Computed values

potassium thioarsenate [Pnma, no. 62] | r2SCAN+rVV10 | ρ_calc: 2.42 g/cm^3 | formation energy with respect to competing phases: -55 meV per atom | cohesive energy: 3.32 eV/atom
Cs3W2I9 [R3m, no. 160] | r2SCAN+rVV10 | ρ_calc: 5.64 g/cm^3 | cohesive energy: 3.13 eV/atom
sphalerite (zinc sulfide) | r2SCANh | V/N: 19.6 Å3/atom; vs lab value: volume 19.09 Å³/atom (diffraction)
Ti2H5 [P4/mmm, no. 123] | r2SCAN | V/N: 6.2 Å3/atom
potassium nonachlorodimolybdate(III) [P6_3/m, no. 176] | r2SCAN+rVV10 | maximum local moment m_max: 1.61 μ_B | saturation magnetic polarisation J_s: 0.00 T | energy change from FM to the most stable non-FM ordering: -164 meV per magnetic atom
dicobalt phosphide [Pnma, no. 62] | r2SCAN | V/N: 10.6 Å3/atom; vs lab value: volume 10.92 Å³/atom (diffraction)
RbZnSb [P4/nmm] | r2SCAN | net spin moment: 0.00 μ_B/atom
MgMn2N2 [C2/m, no. 12] | r2SCAN+rVV10 | E_f: -0.68 eV/atom